DFT results

Within PBE+U, FeZn$_2$F$_6$ in #136 is found to have an a-axis length of 4.794 Å and a lattice constant c of 9.710 Å. Cu$_3$NiO$_4$ in #31 was studied in PBE+U, where its a-axis length equals 6.355 Å, its lattice constant b equals 5.488 Å and its lattice constant c equals 5.333 Å. Within PBEsol, ordered Hf$_{0.5}$Zr$_{0.5}$O$_2$ in #115 (+0.8% uniaxial strain along [110]) is found to have an a-axis length of 3.580 Å, a lattice constant c of 5.148 Å, a mass per unit volume of 8.399 g/cm3, a mean nearest-neighbor separation of 2.070 Å, a d$_{min}$(Zr–first shell) of 2.075 Å and a maximum first-shell Zr–neighbour separation r$_{max}$ of 2.075 Å. ordered Mg$_{0.875}$Zn$_{0.125}$O in #10 was studied in PBE, where its a-axis length equals 5.214 Å, its lattice constant b equals 3.013 Å, its lattice constant c equals 9.986 Å, its mass per unit volume equals 3.907 g/cm3, its mean nearest-neighbor separation equals 2.120 Å and its ∠(a, c) of the conventional cell equals 100.0 deg. FeCo$_3$Ni$_3$Ge in #99 was studied in PBEsol, where its a-axis length equals 3.515 Å, its lattice constant c equals 6.952 Å, its mass per unit volume equals 9.305 g/cm3, its mean nearest-neighbor separation equals 2.449 Å, its d$_{min}$(Ge–first shell) equals 2.485 Å and its maximum first-shell Ge–neighbour separation r$_{max}$ equals 2.501 Å. Within PBEsol, Si5C3Ge2 in R3m (-1% biaxial strain in the (0001) plane) is found to have an a-axis length of 3.210 Å, a lattice constant c of 44.72 Å, a mass per unit volume of 4.017 g/cm3, a mean nearest-neighbor separation of 1.987 Å, a d$_{min}$(Ge–first shell) of 2.304 Å and a maximum first-shell Ge–neighbour separation r$_{max}$ of 2.403 Å. Ruddlesden–Popper Na$_2$Gd$_2$Ti$_3$O$_{10}$ was studied in PBE+U, where its a-axis length equals 3.831 Å and its lattice constant c equals 28.67 Å. In experiments on Na2Gd2Ti3O10 (I4/mmm), a = 3.787, c = 28.278 Å (powder XRD). Rb2SiF6 in Fm-3m was studied in PBEsol, where its a-axis length equals 8.405 Å, its mass per unit volume equals 3.501 g/cm3, its mean nearest-neighbor separation equals 1.991 Å, its d$_{min}$(Rb–first shell) equals 2.998 Å and its maximum first-shell Rb–neighbour separation r$_{max}$ equals 2.998 Å. Experiment gives it a = 8.47 Å (J1_1 (K2PtCl6 type), diffraction) and a density of 3.3383 g/cm³ (293 K).